Computed values

When Pd5CaSe (P4/mmm, No. 123) is calculated with MACE-MPA-0 (machine-learned potential), the mean atomic volume is 17.7 Å³ per atom.
We ran AM05 on ordered Mg0.2Cd0.8O (Cm, No. 8) and found that its mean atomic volume is 15.5 Å³ per atom.
When HoOs2Ge2 (I4/mmm, No. 139) is calculated with r2SCAN+rVV10, the net magnetization is 0.80 μB per atom.
When Pt3Ni3Pb2 (P-4m2, No. 115) is calculated with RPBE, the computed band gap is 0.00 eV.
We ran HSE06@PBE on SrF2 (Pmc21, No. 26) and found that its computed band gap is 8.15 eV.
We ran GGA-PBEsol on a two-dimensional crystal of ordered In0.5Ga0.5S0.5Se0.5 (under an in-plane biaxial strain of +1.5%) and found that its ⟨dNN⟩ is 2.508 angstrom, its height difference Δz between the highest and lowest atoms is 4.963 angstrom, its distance from gallium to the closest atom in its first coordination shell is 2.414 angstrom and its longest Ga bond length in the first coordination shell is 2.609 angstrom.
When FePtNi (P3m1) is calculated with GGA-PBEsol, the formation enthalpy is -0.04 eV/atom.
We ran HSE06@PBE on PbMg2SeTe2 (Cm, No. 8) and found that its computed direct gap Eg,dir is 2.061 eV.
We ran HSE on SnGeSe2 (R-3m) (+1.2% biaxial strain in the (0001) plane) and found that its computed band gap is 0.00 eV.
When AgSn (P-6m2, No. 187) (lattice fixed to that of AgAl) is calculated with MACE-MPA-0 (machine-learned potential), the lowest q = 0 optical phonon frequency ν_opt (minus sign if imaginary) is 98.16 1/cm.
We ran PBE+U on K2Nb4V2O13 (C2/m, No. 12) and found that its mean atomic volume is 14.6 Å³ per atom.
Experimentally, PbS0.5Se0.5 (alloy, Fm-3m) has a band gap of 0.33 eV (300 K). When ordered PbS0.5Se0.5 (R-3m, No. 166) is calculated with GW (G0W0@PBEsol), the computed direct gap Eg,dir is 0.823 eV.
We ran GGA-PBEsol on a two-dimensional crystal of TiReS4 and found that its average DOS within approximately ±0.2 eV of the Fermi level is 0.320 states/eV per atom.
When ordered GaSe0.5S0.5 (P-6m2, No. 187) (+2% [1-100] uniaxial strain) is calculated with optB88-vdW, the computed direct gap Eg,dir is 0.852 eV.
When Sn2Ge5Si (R3m) (-3% biaxial strain in the (0001) plane, other dimensions held) is calculated with SCAN, the average DOS within approximately ±0.2 eV of the Fermi level is 0.187 states/eV per atom.
We ran rVV10 on MgGeSe2 (P4mm, No. 99) and found that its computed band gap is 0.00 eV.
Experiment gives unstrained TiTe2 (P-3m1) a volume of 26.76 Å³/atom (diffraction). We ran DFT-LDA on CdI2-type TiTe2 (+1.2% [1-100] uniaxial strain) and found that its mean atomic volume is 25.5 Å³ per atom.
We ran GGA-PBE on D022 VAl3 (I4/mmm) and found that its average Fermi velocity is 2.124 10⁵ m/s, its G_VRH is 99.38 GPa, its Young's modulus (Voigt–Reuss–Hill average) is 234.0 GPa, its stiffness matrix element C11 is 226.4 GPa, its stiffness matrix element C12 is 93.95 GPa and its stiffness matrix element C13 is 46.70 GPa.
We ran GGA-PBE on ellisite (Tl3AsS3) (R3m) (at 2 GPa) and found that its computed band gap is 0.80 eV.
When TiNiSi (F-43m) (-3.6% biaxial strain in the (110) plane) is calculated with GW (G0W0@PBE), the computed direct gap Eg,dir is 1.794 eV.
When D03 TaW3 is calculated with GGA-PBE, the average DOS within approximately ±0.2 eV of the Fermi level is 0.380 states/eV per atom and the average Fermi velocity is 7.940 10⁵ m/s.
Measurements on unstrained Ba2BiSbO6 (Fm-3m) find a volume of 15.79 Å³/atom (diffraction). We ran GGA-PBE on Ba2BiSbO6 (Fm-3m) (+1% uniaxial strain along [111]) and found that its mean atomic volume is 16.4 Å³ per atom.
We ran GGA-PBEsol on Al2PAs (R3m) and found that its density ρ is 3.064 g/cm3, its ⟨dNN⟩ is 2.393 angstrom, its lattice parameter a is 3.942 angstrom, its cell length c is 19.32 angstrom and its average of the 4 shortest interatomic distances from the Al site is 2.414 angstrom.
When GeZnO2 (P4/nmm, No. 129) is calculated with rev-vdW-DF2, the mean atomic volume is 15.0 Å³ per atom.
When BiScAl2O6 (P21/c, No. 14) (lattice fixed to that of LuScAl2O6) is calculated with PBE0+D3(BJ), the computed direct gap Eg,dir is 3.830 eV.
When NbHf3O8 (C222, No. 21) (+1.6% [100] uniaxial strain) is calculated with GGA-PBEsol, the mean atomic volume is 13.6 Å³ per atom.
When Al6PAs2Sb3 (P3m1, No. 156) is calculated with GGA-PBEsol, the density ρ is 3.847 g/cm3, the ⟨dNN⟩ is 2.509 angstrom, the lattice parameter a is 4.157 angstrom, the cell length c is 20.42 angstrom and the average of the 4 shortest interatomic distances from the Al site is 2.551 angstrom.
When ordered K0.25Na0.75In0.5Al0.5 (P-4m2, No. 115) is calculated with GGA-PBE, the average DOS within approximately ±0.2 eV of the Fermi level is 0.192 states/eV per atom.
When MgTi4O8 (R-3m, No. 166) (-1.6% (0001) biaxial strain) is calculated with MACE-MPA-0 (machine-learned potential), the strain energy is 5.802 meV per atom and the mean biaxial stress (tension positive) is -5.069 GPa.
We ran GGA-PBEsol on cubic PbZrO3 (Pm-3m) (started as Pmmm) (remark: doubtful: it includes the strain energy of another functional's geometry) and found that its formation enthalpy is -2.53 eV/atom.
When ScMn2Sb2 (P-3m1, No. 164) is calculated with GGA-PBEsol, the mean atomic volume is 21.2 Å³ per atom.
When MgCdZnO3 (Cm, No. 8) is calculated with SevenNet-l3i5 (machine-learned potential), the bulk elastic modulus is 112 GPa.